Relaxed structures from a DFT study of Pb on Si's site in HfSiO4 (I41/amd)

They can include metastable forms and reference structures, such as a clean host or a free molecule. Learned potentials proposed many of the starting structures, and made any amorphous part.

A periodic cell (Hf42O168PbSi41, charge -2), relaxed in r2SCAN:
252
Lattice="-13.1625 0 5.9708 -6.5812 -13.1625 0 3.2906 3.2906 14.927" pbc="T T T"
O -4.498 -8.234 0.329
Si -3.283 -4.953 0.747
O -6.581 -10.355 0.94
O -9.765 -12.741 1.829
O -3.28 -6.171 1.822
O -3.304 -3.744 1.836
Pb -6.616 -12.146 2.2
Si -6.577 -4.968 2.23
Hf -3.292 -1.656 2.236
O -7.805 -8.271 2.669
O -5.36 -8.27 2.666
O -5.36 -1.654 2.651
O -1.219 -1.746 2.672
O -11.965 -11.529 3.331
O -7.794 -4.942 3.315
O -5.364 -4.945 3.317
O -5.26 -11.257 3.61
O -7.93 -11.23 3.632
Si -6.581 -8.239 3.737
Hf -9.859 -4.944 3.722
Hf -3.297 -4.949 3.727
Si -6.579 -1.655 3.728
Hf -9.852 -11.5 3.829
O -9.843 -2.881 4.133
O -9.956 -9.421 4.173
O -9.873 -6.999 4.16
O -3.298 -7.004 4.155
O -3.296 -2.879 4.154
O -3.281 -0.446 4.152
O -13.17 -9.45 4.816
O -13.158 -7.011 4.793
O -6.584 -6.984 4.785
O -6.577 -2.87 4.807
O -6.575 -0.443 4.811
O -0.006 -0.441 4.808
O -6.578 -9.361 4.913
Hf -13.178 -11.536 5.223
Si -9.892 -8.212 5.242
Hf -13.16 -4.967 5.195
Hf -6.583 -4.943 5.216
Si -9.876 -1.671 5.222
Si -3.289 -1.658 5.231
Hf -6.592 -11.436 5.257
O -17.643 -11.48 5.573
O -11.093 -4.942 5.632
O -8.66 -4.938 5.638
O -4.51 -4.939 5.637
O -2.073 -4.944 5.635
O -15.231 -11.552 5.662
O -11.126 -11.533 5.684
O -8.687 -11.562 5.795
O -13.136 -0.048 6.06
O -15.23 -8.234 6.3
O -11.104 -8.22 6.326
O -8.676 -8.223 6.323
O -4.496 -8.222 6.321
O -11.049 -1.777 6.335
O -4.508 -1.657 6.307
O -2.079 -1.661 6.317
O -8.642 -1.626 6.289
Si -16.48 -11.515 6.713
Hf -13.172 -8.276 6.726
Hf -6.582 -8.219 6.727
Si -9.876 -4.946 6.716
Si -3.292 -4.944 6.713
Hf -6.578 -1.655 6.713
Si -9.931 -11.541 6.789
Hf -13.159 -1.817 6.75
O -13.166 -10.329 7.141
O -13.162 -6.244 7.133
O -6.596 -6.15 7.122
O -13.159 -3.873 7.077
O -6.586 -3.723 7.128
O -6.58 0.403 7.144
O -6.603 -10.293 7.16
O -0.019 0.403 7.154
O -16.44 -10.301 7.792
O -9.883 -6.163 7.796
O -3.288 -6.161 7.785
O -9.858 -3.74 7.808
O -3.294 -3.734 7.795
O -9.986 0.422 7.789
O -9.935 -10.312 7.851
O -3.363 0.404 7.861
Si -13.17 -11.543 8.223
Hf -16.465 -8.255 8.218
Hf -9.88 -8.24 8.224
Hf -3.286 -8.24 8.237
Si -13.163 -5.037 8.209
Si -6.588 -4.939 8.205
Hf -9.869 -1.654 8.203
Hf -3.295 -1.669 8.228
Si -0.018 1.631 8.207
O -14.381 -8.25 8.628
O -11.948 -8.258 8.644
O -7.812 -8.25 8.628
O -5.379 -8.226 8.622
O -11.946 -1.732 8.64
O -7.804 -1.658 8.619
O -5.371 -1.671 8.626
O -1.218 -1.669 8.626
O -14.377 -11.542 9.297
O -11.954 -11.533 9.308
O -14.377 -4.974 9.284
O -11.948 -4.975 9.286
O -5.37 -4.956 9.276
O -7.805 -4.934 9.281
O -1.227 1.634 9.298
O 1.215 1.632 9.255
Si -13.171 -8.251 9.711
Si -6.592 -8.235 9.704
Hf -3.29 -4.995 9.692
Hf -9.87 -4.947 9.701
Si -13.164 -1.681 9.728
Si -6.588 -1.665 9.701
Si 0.001 -1.666 9.699
Hf -3.298 1.631 9.734
Hf -16.496 -11.501 9.78
O -9.863 -9.454 10.14
O -16.386 -9.426 10.143
O -3.289 -7.072 10.066
O -9.869 -7.02 10.122
O -9.873 -2.88 10.12
O -3.289 -2.877 10.107
O -9.884 -0.447 10.115
O -3.285 -0.447 10.134
O -13.166 -9.46 10.794
O -6.558 -9.451 10.786
O -13.167 -7.028 10.783
O -6.66 -7.002 10.755
O -13.16 -2.89 10.805
O -6.594 -2.88 10.777
O -6.582 -0.45 10.779
O -0.018 -0.451 10.774
Si -3.293 -8.31 11.223
Si -16.44 -8.215 11.214
Si -9.864 -8.232 11.208
Hf -13.163 -4.958 11.204
Hf -6.584 -4.954 11.19
Si -9.874 -1.659 11.195
Si -3.289 -1.67 11.2
Hf -6.58 1.626 11.185
Hf 0.016 1.625 11.178
O -15.208 -11.538 11.633
O -11.091 -4.952 11.61
O -8.664 -4.94 11.602
O -4.51 -4.905 11.567
O -2.069 -4.902 11.569
O -4.499 1.627 11.616
O -2.065 1.636 11.622
O -17.658 -11.564 11.746
O -4.579 -7.93 12.167
O -15.222 -8.213 12.289
O -11.085 -8.23 12.277
O -8.652 -8.239 12.291
O -11.086 -1.662 12.28
O -8.653 -1.662 12.271
O -4.511 -1.657 12.269
O -2.069 -1.66 12.273
Si -3.29 -4.875 12.643
Hf -13.158 -8.246 12.696
Hf -6.562 -8.22 12.689
Si -9.872 -4.956 12.688
Hf -6.574 -1.663 12.684
Hf -0.01 -1.654 12.683
Hf -13.165 -1.641 12.693
Si -9.825 1.622 12.727
Si -3.282 1.628 12.697
O -13.133 -10.318 13.094
O -6.511 -10.326 13.096
O -13.146 -6.164 13.098
O -6.622 -6.145 13.089
O -13.163 -3.732 13.103
O -6.577 -3.727 13.098
O -6.557 0.407 13.095
O -0.019 0.409 13.094
O -3.291 -6.071 13.705
O -3.29 -3.673 13.727
O -16.394 -10.318 13.786
O -9.873 -10.314 13.771
O -9.869 -6.172 13.766
O -9.869 -3.742 13.768
O -9.802 0.394 13.789
O -3.285 0.413 13.775
Hf -3.288 -8.173 14.002
Hf -9.859 -8.245 14.189
Si -13.154 -4.947 14.179
Si -6.587 -4.942 14.18
Hf -9.866 -1.679 14.179
Hf -3.286 -1.671 14.2
Si -6.553 1.628 14.167
Si 0.011 1.62 14.18
O -5.388 -8.202 14.538
O -11.933 -8.261 14.59
O -7.803 -8.264 14.621
O -14.356 -8.236 14.589
O -11.945 -1.668 14.591
O -7.79 -1.68 14.589
O -5.362 -1.662 14.59
O -1.204 -1.65 14.592
O -7.769 1.63 15.233
O -1.222 1.663 15.25
O -14.372 -4.96 15.25
O -11.936 -4.936 15.253
O -7.805 -4.94 15.258
O -5.375 -4.944 15.258
O 1.187 1.528 15.292
O -5.347 1.63 15.257
Hf -3.29 -5.083 15.649
Hf -9.86 1.59 15.632
Si -13.147 -8.237 15.674
Si -6.557 -8.228 15.675
Hf -9.867 -4.96 15.678
Si -6.574 -1.674 15.669
Hf -3.285 1.631 15.676
O -16.455 -9.478 16.049
O -9.871 -0.497 16.033
O -9.879 -9.459 16.096
O -9.881 -7.028 16.09
O -9.869 -2.9 16.103
O -3.288 -2.885 16.083
O -3.283 -0.44 16.096
O -13.085 -7.003 16.722
O -6.558 -0.455 16.742
O -13.18 -9.453 16.755
O -6.6 -7.011 16.75
O -13.145 -2.877 16.752
O -6.586 -2.881 16.759
Hf -6.588 1.624 17.146
Si -9.879 -8.241 17.177
Hf -13.158 -4.953 17.16
Hf -6.57 -4.968 17.174
Si -9.871 -1.662 17.156
O -11.102 1.433 17.467
O -8.634 1.441 17.467
O -8.654 -4.951 17.577
O -11.084 -4.945 17.577
O -4.505 1.639 17.58
O -15.166 -7.935 18.136
O -11.079 -1.632 18.249
O -8.661 -1.629 18.247
O -11.101 -8.244 18.253
Si -9.871 1.725 18.496
O -16.461 -9.857 18.66
Hf -13.182 -8.219 18.656
Si -9.868 -4.95 18.654
O -13.124 -6.14 19.055
O -13.158 -3.718 19.074
O -6.649 2.837 19.066
O -9.869 0.644 19.729
Si -13.157 -4.938 20.15
O -11.935 -1.656 20.561

A periodic cell (Hf42O168PbSi41, charge -1, atomic moments summing to 0.8 μB), relaxed in r2SCAN:
252
Lattice="-13.1625 0 5.9708 -6.5812 -13.1625 0 3.2906 3.2906 14.927" pbc="T T T"
O -4.514 -8.236 0.314
Si -3.292 -4.932 0.746
O -6.612 -12.743 0.94
O -9.859 -12.728 1.835
O -3.299 -6.156 1.819
O -3.292 -3.718 1.827
Pb -6.185 -11.116 2.241
Si -6.583 -4.911 2.236
Hf -3.271 -1.628 2.241
O -5.382 -8.252 2.611
O -7.809 -8.22 2.647
O -1.211 -1.63 2.646
O -5.354 -1.634 2.657
O -11.945 -11.508 3.329
O -7.795 -4.927 3.319
O -5.364 -4.932 3.311
O -7.812 -11.55 3.542
Si -6.587 -8.232 3.717
Hf -9.874 -4.936 3.734
Hf -3.288 -4.935 3.725
Si -6.57 -1.639 3.736
Hf -9.796 -11.522 3.77
O -9.878 -9.44 4.142
O -3.307 -7.019 4.141
O -9.868 -2.857 4.145
O -3.283 -2.869 4.148
O -9.871 -7.006 4.151
O -3.294 -0.438 4.161
O -6.532 -9.459 4.797
O -13.166 -9.437 4.817
O -13.16 -7.008 4.816
O -6.574 -7.015 4.798
O -6.574 -2.862 4.807
O -6.582 -0.427 4.819
O -0.107 -0.514 4.916
Hf -13.155 -11.514 5.22
Si -9.872 -8.229 5.222
Hf -13.161 -4.926 5.241
Hf -6.583 -4.938 5.217
Si -3.292 -1.655 5.232
Si -9.874 -1.643 5.229
Hf -6.585 -11.589 5.311
O -15.24 -11.508 5.649
O -11.085 -4.934 5.639
O -8.654 -4.933 5.637
O -4.508 -4.938 5.627
O -2.073 -4.941 5.629
O -17.685 -11.466 5.652
O -11.105 -11.511 5.659
O -8.669 -11.528 5.739
O -15.246 -8.24 6.306
O -11.086 -8.227 6.308
O -8.653 -8.237 6.3
O -4.501 -8.225 6.323
O -11.085 -1.651 6.309
O -2.095 -1.676 6.335
O -8.653 -1.647 6.301
O -4.515 -1.65 6.304
Si -16.456 -11.523 6.73
Hf -13.162 -8.226 6.716
Hf -6.577 -8.243 6.708
Si -9.87 -4.931 6.718
Si -3.291 -4.936 6.704
Hf -13.165 -1.565 6.687
Hf -6.585 -1.646 6.719
Si -9.909 -11.516 6.755
O -13.162 -10.298 7.141
O -13.167 -6.158 7.132
O -6.589 -6.161 7.116
O -13.159 -3.716 7.129
O -6.586 -3.727 7.117
O -6.576 0.429 7.137
O -6.602 -10.292 7.163
O 0.003 0.412 7.181
O -16.482 -10.318 7.838
O -9.902 -10.296 7.83
O -9.871 -6.153 7.791
O -3.288 -6.15 7.782
O -9.872 -3.717 7.8
O -3.299 -3.721 7.786
O -9.866 0.417 7.801
O -3.325 0.429 7.83
Si -13.145 -11.519 8.215
Hf -16.46 -8.233 8.209
Hf -9.872 -8.226 8.214
Hf -3.286 -8.219 8.22
Si -13.164 -4.929 8.202
Si -6.59 -4.943 8.195
Hf -9.876 -1.636 8.222
Hf -3.293 -1.638 8.213
Si 0.009 1.651 8.231
O -14.388 -8.236 8.626
O -11.95 -8.226 8.624
O -7.801 -8.219 8.62
O -5.363 -8.223 8.625
O -7.79 -1.658 8.609
O -1.212 -1.656 8.63
O -5.364 -1.64 8.622
O -11.938 -1.601 8.656
O -14.344 -11.527 9.309
O -11.93 -11.514 9.298
O -11.948 -4.951 9.284
O -14.382 -4.949 9.282
O -7.803 -4.939 9.279
O -5.37 -4.941 9.264
O -1.21 1.644 9.306
O 1.236 1.658 9.291
O -18.33 -12.028 9.748
Hf -9.861 -11.51 9.717
Si -13.167 -8.233 9.701
Si -6.584 -8.223 9.699
Hf -9.877 -4.939 9.699
Hf -3.289 -4.914 9.663
Si -13.173 -1.642 9.715
Si -6.583 -1.642 9.697
Si 0.009 -1.644 9.702
Hf -16.384 -11.55 9.837
O -16.465 -9.451 10.133
O -9.87 -9.437 10.128
O -9.877 -7.009 10.113
O -3.28 -6.989 10.105
O -9.879 -2.882 10.129
O -3.297 -2.837 10.093
O -9.719 -0.467 10.148
O -3.284 -0.412 10.124
O -13.161 -9.448 10.784
O -6.59 -9.44 10.776
O -13.17 -7.018 10.778
O -6.59 -7.004 10.774
O -13.157 -2.896 10.76
O -6.588 -2.859 10.77
O -6.578 -0.43 10.785
O 0.007 -0.428 10.779
Si -16.458 -8.228 11.203
Si -9.88 -8.218 11.2
Si -3.286 -8.208 11.181
Hf -13.159 -4.944 11.184
Hf -6.585 -4.931 11.176
Si -9.847 -1.673 11.215
Si -3.286 -1.633 11.189
Hf -6.545 1.643 11.201
Hf 0.008 1.645 11.193
O -4.508 -4.866 11.548
O -2.058 -4.827 11.523
O -11.09 -4.946 11.605
O -8.659 -4.945 11.605
O 2.079 1.604 11.586
O -4.494 1.656 11.618
O -2.067 1.651 11.614
O -15.19 -11.52 11.659
O -17.638 -11.427 11.801
O -4.526 -8.209 12.23
O -15.233 -8.226 12.274
O -11.097 -8.221 12.275
O -8.666 -8.214 12.28
O -8.646 -1.681 12.309
O -11.079 -1.633 12.276
O -4.503 -1.631 12.268
O -2.068 -1.632 12.267
Si -3.27 -4.865 12.596
Hf -13.162 -8.228 12.69
Hf -6.603 -8.233 12.682
Si -9.875 -4.94 12.685
Hf -13.169 -1.668 12.694
Hf -6.577 -1.645 12.689
Hf 0.007 -1.645 12.685
Si -3.276 1.663 12.694
Si -9.805 1.664 12.773
O -13.139 -10.3 13.11
O -6.604 -10.321 13.072
O -13.151 -6.163 13.092
O -6.567 -6.143 13.098
O -13.149 -3.732 13.089
O -6.615 -3.712 13.066
O -6.557 0.429 13.11
O 0.001 0.421 13.101
O -3.199 -6.115 13.57
O -3.29 -3.67 13.713
O -16.346 -10.285 13.84
O -9.864 -10.285 13.772
O -9.88 -6.153 13.768
O -9.879 -3.724 13.766
O -9.802 0.426 13.82
O -3.28 0.446 13.769
Hf -3.359 -8.224 14.097
Hf -9.876 -8.216 14.192
Si -13.151 -4.946 14.167
Si -6.607 -4.912 14.161
Hf -9.862 -1.652 14.197
Hf -3.288 -1.604 14.176
Si -6.557 1.646 14.19
Si -0.002 1.644 14.174
O -5.448 -8.332 14.494
O -14.374 -8.218 14.595
O -11.946 -8.226 14.599
O -7.83 -8.217 14.614
O -11.937 -1.654 14.597
O -7.787 -1.653 14.605
O -5.359 -1.641 14.592
O -1.218 -1.636 14.592
O -14.373 -4.938 15.228
O -7.816 -4.944 15.248
O -5.401 -4.782 15.228
O 1.212 1.639 15.249
O -11.943 -4.939 15.256
O -7.765 1.643 15.276
O -5.34 1.651 15.266
O -1.214 1.657 15.258
Hf -3.322 -4.86 15.535
O -3.793 -6.806 15.625
Si -13.161 -8.225 15.678
Si -6.578 -8.237 15.664
Hf -9.871 -4.941 15.675
Si -6.571 -1.645 15.68
Hf -9.848 1.643 15.693
Hf -3.276 1.669 15.685
O -16.453 -9.435 16.095
O -9.879 -9.433 16.099
O -9.885 -7.004 16.097
O -9.866 -2.871 16.092
O -3.298 -2.817 16.066
O -9.867 -0.443 16.097
O -3.287 -0.397 16.093
O -13.164 -7.004 16.75
O -6.537 -7.002 16.723
O -13.156 -9.441 16.756
O -13.146 -2.859 16.752
O -6.588 -2.852 16.769
O -6.562 -0.425 16.755
Hf -13.154 -4.93 17.148
Si -9.868 -8.218 17.183
Hf -6.571 -4.94 17.156
Si -9.868 -1.657 17.175
Hf -6.568 1.648 17.169
O -11.082 -4.928 17.581
O -8.649 -4.936 17.581
O -8.646 1.608 17.559
O -4.499 1.656 17.588
O -15.227 -8.232 18.218
O -11.096 -8.221 18.253
O -11.086 -1.656 18.25
O -8.652 -1.652 18.252
Si -9.868 1.607 18.632
Hf -13.174 -8.219 18.668
Si -9.865 -4.932 18.661
O -13.16 -6.142 19.05
O -13.162 -3.714 19.072
O -6.59 2.867 19.079
O -9.88 2.852 19.641
O -9.866 0.412 19.727
Si -13.164 -4.938 20.142
O -11.948 -1.649 20.565

A periodic cell (Hf42O168PbSi41, charge +3, atomic moments summing to 0.9 μB), relaxed in r2SCAN:
252
Lattice="-13.1625 0 5.9708 -6.5812 -13.1625 0 3.2906 3.2906 14.927" pbc="T T T"
O -4.546 -8.255 0.34
Si -3.289 -4.924 0.742
O -9.96 -12.727 1.831
O -3.308 -6.154 1.817
O -3.282 -3.72 1.833
O -7.353 -12.313 2.13
Pb -5.613 -10.64 2.152
Si -6.574 -4.881 2.245
Hf -3.309 -1.645 2.246
O -5.387 -8.411 2.643
O -7.807 -8.155 2.608
O -1.197 -1.673 2.651
O -5.368 -1.632 2.661
O -7.796 -11.781 3.276
O -11.978 -11.502 3.337
O -7.787 -4.923 3.323
O -5.357 -4.924 3.319
Hf -9.97 -11.525 3.72
Si -6.647 -8.234 3.73
Hf -9.867 -4.931 3.741
Hf -3.288 -4.92 3.742
Si -6.583 -1.632 3.742
O -9.846 -9.452 4.121
O -9.871 -7.015 4.139
O -3.311 -7.038 4.122
O -3.283 -2.857 4.143
O -3.287 -0.43 4.139
O -9.873 -2.838 4.157
O -6.616 -9.561 4.673
O -13.179 -9.462 4.813
O -13.163 -7.037 4.816
O -6.549 -7.046 4.806
O -6.574 -2.854 4.814
O -6.586 -0.414 4.821
O -0.014 -0.452 4.863
Hf -13.168 -11.526 5.247
Si -9.854 -8.238 5.21
Hf -13.155 -4.977 5.207
Hf -6.578 -4.925 5.219
Si -9.878 -1.628 5.243
Si -3.278 -1.643 5.228
Hf -6.488 -11.58 5.348
O -15.348 -11.512 5.599
O -11.078 -11.513 5.634
O -8.621 -11.518 5.56
O -11.089 -4.94 5.643
O -8.653 -4.94 5.631
O -4.503 -4.937 5.624
O -2.072 -4.938 5.621
O -17.954 -11.594 6.071
O -15.261 -8.26 6.318
O -11.071 -8.254 6.29
O -4.514 -8.266 6.293
O -8.623 -8.24 6.277
O -2.058 -1.655 6.302
O -11.092 -1.635 6.336
O -8.655 -1.642 6.316
O -4.499 -1.633 6.299
Si -9.817 -11.514 6.68
Hf -13.137 -8.249 6.699
Hf -6.569 -8.214 6.745
Si -9.866 -4.947 6.715
Si -3.286 -4.931 6.703
Hf -6.569 -1.652 6.722
Si -16.449 -11.617 6.754
Hf -13.159 -1.822 6.76
O -13.176 -10.317 7.124
O -6.54 -10.303 7.139
O -13.162 -6.196 7.124
O -6.582 -6.155 7.114
O -13.15 -3.781 7.137
O -6.582 -3.724 7.112
O -6.59 0.435 7.127
O 0.043 0.431 7.175
O -16.541 -10.334 7.82
O -9.809 -10.3 7.764
O -9.861 -6.17 7.784
O -3.29 -6.149 7.777
O -9.875 -3.731 7.797
O -3.284 -3.71 7.779
O -3.227 0.437 7.763
O -9.753 0.398 7.872
Si -13.104 -11.523 8.216
Hf -16.369 -8.161 8.214
Hf -9.852 -8.235 8.198
Hf -3.269 -8.214 8.209
Si -13.159 -5.006 8.223
Si -6.585 -4.936 8.195
Hf -9.835 -1.681 8.236
Hf -3.272 -1.627 8.2
Si 0.058 1.659 8.249
O -14.359 -8.251 8.623
O -11.933 -8.256 8.607
O -7.774 -8.226 8.61
O -5.345 -8.217 8.627
O -7.775 -1.657 8.624
O -11.955 -1.577 8.608
O -5.35 -1.62 8.613
O -1.194 -1.641 8.627
O -14.299 -11.501 9.32
O -11.878 -11.517 9.271
O -14.385 -4.972 9.28
O -11.941 -4.971 9.285
O -7.799 -4.933 9.277
O -5.366 -4.934 9.26
O -1.166 1.662 9.306
O 1.271 1.668 9.328
O -18.313 -11.788 9.619
Hf -9.811 -11.508 9.681
Si -13.132 -8.247 9.703
Si -6.566 -8.218 9.704
Hf -9.868 -4.959 9.702
Hf -3.292 -4.894 9.654
Si -13.15 -1.642 9.723
Si -6.557 -1.631 9.704
Si 0.018 -1.63 9.715
Hf -16.249 -11.604 9.906
O -16.432 -9.478 10.119
O -9.851 -9.443 10.098
O -9.869 -7.019 10.1
O -3.247 -6.968 10.109
O -9.884 -2.885 10.121
O -3.284 -2.824 10.094
O -3.265 -0.399 10.097
O -9.789 -0.475 10.175
O -13.139 -9.457 10.787
O -6.571 -9.429 10.791
O -13.154 -7.023 10.769
O -6.584 -6.999 10.775
O -13.129 -2.879 10.768
O -6.567 -2.847 10.776
O -6.565 -0.413 10.786
O 0.031 -0.416 10.797
Si -16.455 -8.251 11.192
Si -9.875 -8.23 11.181
Si -3.255 -8.183 11.173
Hf -13.152 -4.949 11.193
Hf -6.591 -4.918 11.168
Si -9.851 -1.7 11.236
Si -3.277 -1.61 11.18
Hf -6.48 1.645 11.23
Hf 0.035 1.655 11.225
O -4.518 -4.851 11.542
O -2.065 -4.842 11.548
O -11.087 -4.943 11.603
O -8.659 -4.939 11.6
O -4.454 1.669 11.607
O -2.031 1.667 11.61
O -15.149 -11.539 11.698
O 2.101 1.727 11.687
O -17.584 -11.529 11.768
O -4.502 -8.182 12.23
O -15.237 -8.229 12.266
O -11.086 -8.23 12.263
O -8.66 -8.219 12.264
O -11.074 -1.653 12.3
O -8.637 -1.68 12.309
O -4.492 -1.596 12.264
O -2.063 -1.606 12.265
Si -3.295 -4.825 12.587
Hf -13.154 -8.228 12.678
Hf -6.623 -8.221 12.666
Si -9.873 -4.933 12.684
Hf -13.147 -1.672 12.716
Hf -6.568 -1.638 12.694
Hf 0.007 -1.642 12.695
Si -3.241 1.686 12.686
Si -9.777 1.638 12.806
O -13.129 -10.298 13.123
O -6.583 -10.291 13.114
O -13.154 -6.157 13.087
O -6.572 -6.148 13.091
O -13.153 -3.728 13.089
O -6.614 -3.708 13.073
O -6.536 0.435 13.126
O 0.035 0.433 13.121
O -3.292 -6.06 13.619
O -3.307 -3.634 13.706
O -16.364 -10.29 13.842
O -9.841 -10.271 13.771
O -9.876 -6.148 13.764
O -9.871 -3.722 13.773
O -3.263 0.474 13.768
O -9.785 0.419 13.858
Hf -3.401 -8.091 14.023
Si -6.631 -4.918 14.149
Hf -9.87 -8.206 14.17
Si -13.157 -4.942 14.169
Hf -9.85 -1.651 14.215
Hf -3.281 -1.552 14.159
Si -6.554 1.651 14.208
Si 0.018 1.654 14.194
O -5.38 -8.294 14.559
O -14.365 -8.216 14.58
O -11.932 -8.217 14.583
O -7.799 -8.191 14.584
O -11.926 -1.644 14.611
O -7.778 -1.638 14.611
O -5.343 -1.639 14.603
O -1.212 -1.629 14.589
O -14.373 -4.93 15.24
O -5.406 -4.845 15.212
O -11.948 -4.931 15.258
O -7.817 -4.944 15.258
O -7.761 1.649 15.31
O -1.199 1.644 15.273
O -5.338 1.658 15.283
O 1.234 1.661 15.289
Hf -3.385 -4.746 15.509
Si -13.149 -8.218 15.648
Si -6.587 -8.232 15.665
Hf -9.884 -4.928 15.668
Si -6.563 -1.633 15.684
Hf -3.279 1.682 15.68
O -3.674 -6.823 15.778
Hf -9.83 1.661 15.752
O -16.41 -9.412 16.104
O -9.866 -9.426 16.089
O -9.875 -6.995 16.087
O -9.862 -2.857 16.1
O -3.259 -2.804 16.086
O -9.86 -0.41 16.148
O -3.286 -0.383 16.091
O -13.145 -9.425 16.749
O -13.153 -7.004 16.738
O -6.537 -7.016 16.749
O -13.149 -2.848 16.766
O -6.579 -2.849 16.765
O -6.567 -0.42 16.773
Hf -13.165 -4.91 17.145
Si -9.878 -8.21 17.154
Hf -6.605 -4.918 17.154
Si -9.864 -1.647 17.188
Hf -6.57 1.643 17.188
O -8.661 -4.951 17.584
O -11.103 -4.947 17.586
O -4.513 1.679 17.601
O -8.643 1.724 17.662
O -11.086 -8.217 18.243
O -15.23 -8.199 18.285
O -11.077 -1.663 18.272
O -8.651 -1.658 18.27
Hf -13.108 -8.221 18.561
Si -9.882 -4.956 18.654
Si -9.858 1.725 18.753
O -13.226 -6.191 19.086
O -13.173 -3.737 19.084
O -6.614 2.911 19.116
O -9.86 0.448 19.778
O -9.881 2.914 19.916
Si -13.193 -4.961 20.154
O -11.933 -1.653 20.579

A periodic cell (Hf16O64PbSi15, charge -2), relaxed in r2SCAN with forces of up to 0.27 eV/Å left:
96
Lattice="6.5812 -6.5812 5.9708 6.5812 6.5812 5.9708 -6.5812 -6.5812 5.9708" pbc="T T T"
O -1.2 -1.617 2.628
O 1.237 -1.55 2.674
Si -0.006 -1.622 3.723
Hf 3.452 1.605 3.664
O 3.288 -2.884 4.149
O 3.462 -0.488 4.056
O 1.665 1.339 4.3
O 0.014 -2.883 4.763
O -0.114 -0.485 4.874
Hf 0.029 -4.945 5.196
Si 3.296 -1.628 5.186
O 4.438 -5.036 5.523
O -2.05 -4.962 5.61
O -4.502 -4.885 5.636
O 2.067 -4.944 5.643
O 4.304 1.646 5.609
O 2.059 -1.577 6.24
O 4.471 -1.538 6.286
Hf 6.536 -1.657 6.596
Hf 6.572 5.008 6.644
Si -3.26 -4.932 6.676
Si 3.323 -4.944 6.691
O 6.151 -3.556 6.74
Hf -0.021 -1.649 6.687
Si 3.227 1.687 6.845
O 6.481 -6.223 6.865
O 0.038 -6.149 7.092
O 0.026 -3.73 7.096
O 6.528 0.449 7.11
O 6.555 2.87 7.128
O 3.351 -3.702 7.732
O -3.272 -6.153 7.751
O 3.362 -6.151 7.773
O -3.161 -3.724 7.761
O 3.406 0.431 7.872
O 3.544 2.892 7.897
Hf -3.273 -8.242 8.192
Hf 3.333 -8.218 8.195
Si 0.119 -4.941 8.183
Pb 7.203 -4.71 8.223
Hf 3.309 -1.636 8.186
Si 6.567 1.652 8.2
O 1.247 -8.16 8.544
O -1.201 -8.12 8.555
O -1.229 -1.734 8.595
O 1.225 -1.701 8.557
O 7.772 -1.738 8.57
O 5.344 -1.642 8.636
O 1.332 -4.929 9.241
O -1.071 -4.952 9.296
O 5.399 1.62 9.325
O 7.806 1.635 9.262
O 5.43 -4.938 9.483
Si 0.026 -8.156 9.611
Si 0.011 -1.694 9.637
Hf 3.455 -4.937 9.697
Si 6.576 -1.675 9.682
Hf 9.885 1.623 9.69
Hf 3.312 1.653 9.716
O 3.291 -9.433 10.122
O 3.287 -7.009 10.106
O 3.291 -2.863 10.097
O 9.877 -2.888 10.071
O 9.824 -0.471 10.076
O 3.247 -0.428 10.123
O 0.06 -9.406 10.593
O 0.027 -0.453 10.643
O 0.016 -6.972 10.733
O 0.011 -2.888 10.743
O 6.622 -0.443 10.746
O 6.61 -2.867 10.792
Hf -0.076 -11.506 11.135
Si 3.279 -8.217 11.185
Hf 0.023 -4.921 11.207
Si 3.278 -1.655 11.177
Si 9.866 -1.685 11.16
Hf 6.557 -4.972 11.337
O 2.017 -4.934 11.637
O 4.434 -4.962 11.651
O 11.089 -1.675 12.219
O 4.502 -1.623 12.239
O 2.062 -8.232 12.257
O 4.481 -8.242 12.273
O 2.079 -1.678 12.269
O 8.673 -1.691 12.258
O 8.264 -4.734 12.54
Si 3.23 -4.942 12.705
Hf 6.582 -1.662 12.651
O 6.4 -6.211 13.179
O 6.26 -3.646 13.18
O 3.244 -6.167 13.772
O 3.253 -3.724 13.779
Si 6.615 -4.91 14.147
Hf 3.289 -8.234 14.159
O 7.823 -4.908 15.236
O 5.374 -4.953 15.253
